First-principles data

Crystal & Symmetry & Method & Result & observed \\
\hline
CuMg$_2$TaO$_5$ & P1 & r2SCAN meta-GGA & density 6.07 g/cm³; cohesive energy 5.87 eV/atom & - \\
NaSnP & R3m & HSE06 hybrid DFT & calculated band gap 0.98 eV & NaSnP (P63mc): optical gap 0.95 eV (from a Tauc plot for an indirect gap, at an unstated temperature, by diffuse reflectance) \\